First-principles data

compound	symmetry	system	functional	average volume per atom [Å3/atom]	measured
Lu₄Pd₃PtP₄	Fmm2	-	hybrid DFT (HSE06)	18.1	-
β-Ga2O3	C2/m	-	hybrid DFT (HSE06)	10.5	volume 10.44 Å³/atom (273 K, diffraction)
PbSnSeS	Pmm2	-	BEEF-vdW	28.8	-
PdAg	P6̄m2	-	BEEF-vdW	17.0	-
CsRbTeF₆	P3	under biaxial strain of +1% in the (0001) plane	DFT (r2SCAN)	19.0	-
Al₂Te₅	Cmc2₁	under biaxial strain of +2% in the (001) plane	HSE06+D3	34.0	-
δ′-Ti2N	I41/amd	-3% biaxial strain in the (100) plane	PET-OMAD-S (machine-learned potential)	11.8	unstrained Ti2N (I41/amd): volume 12.58 Å³/atom (diffraction)
Ga₃NAs₂	P3m1	-	MS-PBEl	19.2	-